DFT results

formula, symmetry, system, method, result, expt.
ZrIrNiSi2, No. 119, -, PBEsol, density of states N(E) averaged over approximately EF ± 0.2 eV 0.536 states/eV per atom; Voigt–Reuss–Hill shear modulus 95.78 GPa; E_VRH 248.7 GPa; second-order elastic constant C11 299.2 GPa; second-order elastic constant C12 137.6 GPa; second-order elastic constant C13 157.3 GPa, -
VTe2, P63mc, -, r2SCAN+D3(BJ), density of states N(E) averaged over approximately EF ± 0.2 eV 0.688 states/eV per atom; spin polarization around the Fermi energy 74.42 %; largest atomic spin magnetic moment 1.629 Bohr magnetons, -
Al2Rh, No. 47, -, r2SCAN+D3(BJ)-ATM+SOC, density of states N(E) averaged over approximately EF ± 0.2 eV 0.275 states/eV per atom, -
Ag2Al, No. 189, -, r2SCAN-L, density of states N(E) averaged over approximately EF ± 0.2 eV 0.281 states/eV per atom, -
MgPtPd2, P4/mmm, -, SOGGA11, density of states N(E) averaged over approximately EF ± 0.2 eV 0.959 states/eV per atom; Voigt–Reuss–Hill shear modulus 53.34 GPa; E_VRH 142.4 GPa; second-order elastic constant C11 188.3 GPa; second-order elastic constant C12 114.3 GPa; second-order elastic constant C13 124.4 GPa, -
full-Heusler Co2FeAl, -, (001) plane strained biaxially by -2%, HISS, density of states N(E) averaged over approximately EF ± 0.2 eV 0.392 states/eV per atom; spin polarization around the Fermi energy -38.54 %; largest atomic spin magnetic moment 3.237 Bohr magnetons; total energy per atom referenced to zero strain 16.05 meV per atom; average in-plane stress (tensile positive) -6.000 GPa, "CoFe0.5Al0.5 (Pm-3m): ordered moment 2.68 μB (film, 10 nm, for Fe, 300 K, XMCD sum rules)"
fluorite-type CoSi2, Fm-3m, -1% biaxial strain in the (111) plane, LDA, "density of states N(E) averaged over approximately EF ± 0.2 eV 0.333 states/eV per atom; ⟨vF⟩ 7.594 10⁵ m/s; Drude ħω_p (rms average over x, y and z) 6.604 eV; free-carrier plasma energy in the ab plane 6.636 eV; bare c-axis plasma frequency ωp,c 6.539 eV; orientation-averaged ρλ product 9.069 10⁻¹⁶ Ω m²", unstrained CoSi2 (Fm-3m): plasma energy 5.8 eV (optical)
Co2PdPt5, I4/mmm, +1.2% uniaxial strain along [001], MS0, density of states N(E) averaged over approximately EF ± 0.2 eV 1.448 states/eV per atom; spin polarization around the Fermi energy -54.81 %; largest atomic spin magnetic moment 2.267 Bohr magnetons, -
Sb3GaN2As2, Amm2, -, vdW-DF2, density of states N(E) averaged over approximately EF ± 0.2 eV 0.156 states/eV per atom, -
Ta4ZnC2S, P-6m2, -, HSE06, density of states N(E) averaged over approximately EF ± 0.2 eV 0.351 states/eV per atom, -
YZn2Ge, P4/mmm, "+2.4% biaxial strain in the (001) plane, other dimensions held", r2SCAN, density of states N(E) averaged over approximately EF ± 0.2 eV 0.281 states/eV per atom; ⟨vF⟩ 9.487 10⁵ m/s; total energy per atom referenced to zero strain 13.54 meV per atom; average in-plane stress (tensile positive) 4.590 GPa, -
MoPt3Al2, P4/mmm, on the lattice of MoRh3Al2, WC, density of states N(E) averaged over approximately EF ± 0.2 eV 0.638 states/eV per atom, -
Cu3AuZn4, No. 123, lattice parameters set to Pt3AuZn4 values, PBEsol, density of states N(E) averaged over approximately EF ± 0.2 eV 0.281 states/eV per atom, -
MgY2ScP, No. 123, -, HISS, density of states N(E) averaged over approximately EF ± 0.2 eV 0.667 states/eV per atom; Voigt–Reuss–Hill shear modulus 44.67 GPa; E_VRH 108.3 GPa; second-order elastic constant C11 152.3 GPa; second-order elastic constant C12 12.57 GPa; second-order elastic constant C13 21.82 GPa, -
CoCu2In2, No. 156, at p = 16 GPa, LDA (VWN), density of states N(E) averaged over approximately EF ± 0.2 eV 0.670 states/eV per atom; largest atomic spin magnetic moment 0.000 Bohr magnetons, -
LiRh2Ge, No. 225, lattice parameters set to LiCu2Ge values, r2SCAN-L, density of states N(E) averaged over approximately EF ± 0.2 eV 0.263 states/eV per atom; ⟨vF⟩ 8.208 10⁵ m/s, -
TiAu4, No. 87, uniaxial strain ε = -1.5% along [100], WC, density of states N(E) averaged over approximately EF ± 0.2 eV 0.711 states/eV per atom, -
HfW2N, No. 65, -, LDA, density of states N(E) averaged over approximately EF ± 0.2 eV 0.685 states/eV per atom; ⟨vF⟩ 3.718 10⁵ m/s, -
CaNi3ZnAl, No. 10, -, r2SCAN, density of states N(E) averaged over approximately EF ± 0.2 eV 0.537 states/eV per atom, -
RhCu2, C2/m, -, r2SCAN, density of states N(E) averaged over approximately EF ± 0.2 eV 1.198 states/eV per atom; Voigt–Reuss–Hill shear modulus 55.08 GPa; E_VRH 151.0 GPa; νH 0.371; longitudinal sound velocity vl (polycrystalline) 5.108 km s⁻¹; transverse sound velocity vt of the polycrystalline aggregate 2.313 km s⁻¹, -
molybdenum (Mo), -, "+1.6% equibiaxial strain in (110), other strain components zero", LDA, density of states N(E) averaged over approximately EF ± 0.2 eV 0.608 states/eV per atom; ⟨vF⟩ 7.941 10⁵ m/s; total energy per atom referenced to zero strain 16.21 meV per atom; average in-plane stress (tensile positive) 10.10 GPa, -
BaSnTe, No. 187, -, PBEsol, "density of states N(E) averaged over approximately EF ± 0.2 eV 0.546 states/eV per atom; ⟨vF⟩ 5.899 10⁵ m/s; Drude ħω_p (rms average over x, y and z) 4.262 eV; free-carrier plasma energy in the ab plane 4.221 eV; bare c-axis plasma frequency ωp,c 4.342 eV; orientation-averaged ρλ product 18.53 10⁻¹⁶ Ω m²", -
NbNi2Mg, No. 123, lattice parameters set to NbNi2In values, OFR2, density of states N(E) averaged over approximately EF ± 0.2 eV 0.619 states/eV per atom; ⟨vF⟩ 3.569 10⁵ m/s, -
NbPt2Cu, No. 47, -, HSE06, density of states N(E) averaged over approximately EF ± 0.2 eV 0.387 states/eV per atom; ⟨vF⟩ 7.351 10⁵ m/s; Voigt–Reuss–Hill shear modulus 101.4 GPa; E_VRH 266.1 GPa; νH 0.312; longitudinal sound velocity vl (polycrystalline) 4.925 km s⁻¹, -
In4GaPSb4, R3m, -, LDA, density of states N(E) averaged over approximately EF ± 0.2 eV 0.046 states/eV per atom, -
InSnCu4, No. 216, -, SCAN, density of states N(E) averaged over approximately EF ± 0.2 eV 0.226 states/eV per atom, -
LaNi2Si2, No. 139, -, PBEsol, density of states N(E) averaged over approximately EF ± 0.2 eV 0.791 states/eV per atom, -
ZrInGa2, No. 119, -, WC, density of states N(E) averaged over approximately EF ± 0.2 eV 0.282 states/eV per atom; ⟨vF⟩ 7.437 10⁵ m/s, -
Ti2SbP, No. 194, lattice parameters set to Zr2SbP values, r2SCAN, density of states N(E) averaged over approximately EF ± 0.2 eV 0.508 states/eV per atom, -
V2MoFe, Fm-3m, -, revTPSS, density of states N(E) averaged over approximately EF ± 0.2 eV 0.486 states/eV per atom, -
CrCuTe4, No. 10, (100) plane strained biaxially by -1.5%, PBEsol, density of states N(E) averaged over approximately EF ± 0.2 eV 0.445 states/eV per atom; spin polarization around the Fermi energy -20.09 %; largest atomic spin magnetic moment 2.607 Bohr magnetons; total energy per atom referenced to zero strain 3.018 meV per atom; average in-plane stress (tensile positive) -1.233 GPa, -
V2BC, No. 38, -, r2SCAN+rVV10, density of states N(E) averaged over approximately EF ± 0.2 eV 0.482 states/eV per atom; ⟨vF⟩ 4.201 10⁵ m/s, -